Simulation summary

Calculations on monoclinic CoBi3 [P21/c, No. 14] with r²SCAN+rVV10 (remark: metallic, and in good metals electrons carry most of the heat) yield a Pugh's ductility index (B/G) of 3.10, a v_l of 2.04 km s⁻¹, a transverse wave speed c_T of 0.97 km s⁻¹, a mean acoustic wave velocity of 1.09 km s⁻¹, a T_D of 109 K and a κ_L,min of 0.25 W/mK.
Calculations on tetragonal MgBeTe2 [P-4m2, No. 115] with r²SCAN+rVV10 yield a Pugh's ductility index (B/G) of 2.22, a v_l of 4.21 km s⁻¹, a transverse wave speed c_T of 2.23 km s⁻¹, a mean acoustic wave velocity of 2.49 km s⁻¹, a T_D of 246 K and a κ_L,min of 0.53 W/mK.
With r2SCAN, we obtain for YMg2Ru [Cmcm] (remark: metallic, and in good metals electrons carry most of the heat) a Pugh's ductility index (B/G) of 2.28, a v_l of 4.86 km s⁻¹, a transverse wave speed c_T of 2.55 km s⁻¹, a mean acoustic wave velocity of 2.86 km s⁻¹, a T_D of 307 K and a κ_L,min of 0.72 W/mK.
With r2SCAN, we obtain for orthorhombic AgCuVO4 [Pnma, No. 62] a Pugh's ductility index (B/G) of 2.93, a v_l of 4.97 km s⁻¹, a transverse wave speed c_T of 2.41 km s⁻¹, a mean acoustic wave velocity of 2.70 km s⁻¹, a T_D of 352 K and a κ_L,min of 1.0 W/mK. In experiments on AgCuVO4 (Pnma), the Debye temperature is 342 K (orthorhombic, powder, calorimetric, relaxation calorimetry).
With r2SCAN, we obtain for HfZrP2 [P63mc] (remark: metallic, and in good metals electrons carry most of the heat) a Pugh's ductility index (B/G) of 1.67, a v_l of 5.94 km s⁻¹, a transverse wave speed c_T of 3.43 km s⁻¹, a mean acoustic wave velocity of 3.80 km s⁻¹, a T_D of 429 K and a κ_L,min of 1.0 W/mK.
With r²SCAN+rVV10, we obtain for tetragonal BaYSe2F [P4/mmm, No. 123] a Pugh's ductility index (B/G) of 1.77, a v_l of 4.66 km s⁻¹, a transverse wave speed c_T of 2.64 km s⁻¹, a mean acoustic wave velocity of 2.94 km s⁻¹, a T_D of 292 K and a κ_L,min of 0.62 W/mK.
With r2SCAN, we obtain for MgFeAl4 [Pmma] (remark: metallic, and in good metals electrons carry most of the heat) a Pugh's ductility index (B/G) of 1.71, a v_l of 6.72 km s⁻¹, a transverse wave speed c_T of 3.86 km s⁻¹, a mean acoustic wave velocity of 4.28 km s⁻¹, a T_D of 506 K and a κ_L,min of 1.3 W/mK.
With r2SCAN, we obtain for orthorhombic Sr4ZnGa3 [Pmm2, No. 25] (remark: metallic, and in good metals electrons carry most of the heat) a Pugh's ductility index (B/G) of 1.92, a v_l of 3.50 km s⁻¹, a transverse wave speed c_T of 1.94 km s⁻¹, a mean acoustic wave velocity of 2.16 km s⁻¹, a T_D of 204 K and a κ_L,min of 0.41 W/mK.
Calculations on hexagonal ScHfPt4Ga2 [P-6m2, No. 187] with r2SCAN (remark: metallic, and in good metals electrons carry most of the heat) yield a Pugh's ductility index (B/G) of 2.95, a v_l of 4.34 km s⁻¹, a transverse wave speed c_T of 2.09 km s⁻¹, a mean acoustic wave velocity of 2.35 km s⁻¹, a T_D of 272 K and a κ_L,min of 0.72 W/mK.
Calculations on orthorhombic Bi3CrO7 [C2221, No. 20] with r²SCAN+U yield a Pugh's ductility index (B/G) of 2.07, a v_l of 5.05 km s⁻¹, a transverse wave speed c_T of 2.74 km s⁻¹, a mean acoustic wave velocity of 3.05 km s⁻¹, a T_D of 382 K and a κ_L,min of 1.0 W/mK.
Calculations on tetragonal NdCo2Ge2 [I4/mmm, No. 139] with r2SCAN (remark: metallic, and in good metals electrons carry most of the heat) yield a Pugh's ductility index (B/G) of 1.58, a v_l of 5.08 km s⁻¹, a transverse wave speed c_T of 2.97 km s⁻¹, a mean acoustic wave velocity of 3.30 km s⁻¹, a T_D of 384 K and a κ_L,min of 0.94 W/mK.
Calculations on rhombohedral Y8GeP3Se4 [R-3m, No. 166] with r2SCAN (remark: metallic, and in good metals electrons carry most of the heat) yield a Pugh's ductility index (B/G) of 1.49, a v_l of 5.48 km s⁻¹, a transverse wave speed c_T of 3.26 km s⁻¹, a mean acoustic wave velocity of 3.61 km s⁻¹, a T_D of 374 K and a κ_L,min of 0.81 W/mK.
With r²SCAN+rVV10, we obtain for orthorhombic Rb2PdSe2 [Immm, No. 71] a Pugh's ductility index (B/G) of 2.14, a v_l of 3.26 km s⁻¹, a transverse wave speed c_T of 1.75 km s⁻¹, a mean acoustic wave velocity of 1.95 km s⁻¹, a T_D of 189 K and a κ_L,min of 0.40 W/mK.
With r2SCAN, we obtain for orthorhombic Ca2NiRh2 [Immm, No. 71] (remark: metallic, and in good metals electrons carry most of the heat) a Pugh's ductility index (B/G) of 2.49, a v_l of 4.85 km s⁻¹, a transverse wave speed c_T of 2.48 km s⁻¹, a mean acoustic wave velocity of 2.78 km s⁻¹, a T_D of 308 K and a κ_L,min of 0.76 W/mK.
With r2SCAN, we obtain for tetragonal Ta3VRu2 [P4/mmm, No. 123] (remark: metallic, and in good metals electrons carry most of the heat) a Pugh's ductility index (B/G) of 2.52, a v_l of 5.20 km s⁻¹, a transverse wave speed c_T of 2.65 km s⁻¹, a mean acoustic wave velocity of 2.97 km s⁻¹, a T_D of 354 K and a κ_L,min of 0.93 W/mK.
With r2SCAN, we obtain for cubic Co2PtS4 [Fd-3m, No. 227] (remark: metallic, and in good metals electrons carry most of the heat) a Pugh's ductility index (B/G) of 4.22, a v_l of 5.26 km s⁻¹, a transverse wave speed c_T of 2.23 km s⁻¹, a mean acoustic wave velocity of 2.52 km s⁻¹, a T_D of 302 K and a κ_L,min of 0.88 W/mK.
With r2SCAN, we obtain for tetragonal Y2Ni3Ga4Al [P-4m2, No. 115] (remark: metallic, and in good metals electrons carry most of the heat) a Pugh's ductility index (B/G) of 2.68, a v_l of 5.07 km s⁻¹, a transverse wave speed c_T of 2.53 km s⁻¹, a mean acoustic wave velocity of 2.84 km s⁻¹, a T_D of 332 K and a κ_L,min of 0.87 W/mK.
Calculations on trigonal Lu2O2S [P-3m1, No. 164] with r2SCAN yield a Pugh's ductility index (B/G) of 1.80, a v_l of 5.16 km s⁻¹, a transverse wave speed c_T of 2.92 km s⁻¹, a mean acoustic wave velocity of 3.25 km s⁻¹, a T_D of 389 K and a κ_L,min of 0.99 W/mK.
With r2SCAN, we obtain for monoclinic Mn3CoB4 [Pm, No. 6] (remark: metallic, and in good metals electrons carry most of the heat) a Pugh's ductility index (B/G) of 1.48, a v_l of 8.54 km s⁻¹, a transverse wave speed c_T of 5.09 km s⁻¹, a mean acoustic wave velocity of 5.63 km s⁻¹, a T_D of 833 K and a κ_L,min of 2.6 W/mK.
Calculations on orthorhombic Lu2Cu2O5 [Pna21, No. 33] with r2SCAN yield a Pugh's ductility index (B/G) of 2.37, a v_l of 5.15 km s⁻¹, a transverse wave speed c_T of 2.68 km s⁻¹, a mean acoustic wave velocity of 2.99 km s⁻¹, a T_D of 384 K and a κ_L,min of 1.1 W/mK.
With r2SCAN, we obtain for monoclinic TiPdAu4 [C2/m, No. 12] (remark: metallic, and in good metals electrons carry most of the heat) a Pugh's ductility index (B/G) of 3.61, a v_l of 3.85 km s⁻¹, a transverse wave speed c_T of 1.73 km s⁻¹, a mean acoustic wave velocity of 1.95 km s⁻¹, a T_D of 228 K and a κ_L,min of 0.63 W/mK.
Calculations on triclinic C32H26N2O2S4 [P-1, No. 2] with r²SCAN+rVV10 yield a Pugh's ductility index (B/G) of 2.41, a v_l of 3.47 km s⁻¹, a transverse wave speed c_T of 1.80 km s⁻¹, a mean acoustic wave velocity of 2.01 km s⁻¹, a T_D of 278 K and a κ_L,min of 0.85 W/mK.
Calculations on hcp Pr [P63/mmc] with r2SCAN (remark: metallic, and in good metals electrons carry most of the heat) yield a Pugh's ductility index (B/G) of 1.72, a v_l of 2.52 km s⁻¹, a transverse wave speed c_T of 1.44 km s⁻¹, a mean acoustic wave velocity of 1.60 km s⁻¹, a T_D of 143 K and a κ_L,min of 0.27 W/mK. As measured, Pr (hexagonal, P63/mmc) has a longitudinal speed of sound of 2660 m/s (293 K). As measured, Pr (α, P63/mmc) has a Debye temperature of 153 K (from elastic constants, value at 0 K).
Calculations on rhombohedral GaBr2 [R3c, No. 161] with r²SCAN+rVV10 yield a Pugh's ductility index (B/G) of 2.97, a v_l of 2.15 km s⁻¹, a transverse wave speed c_T of 1.04 km s⁻¹, a mean acoustic wave velocity of 1.16 km s⁻¹, a T_D of 111 K and a κ_L,min of 0.24 W/mK.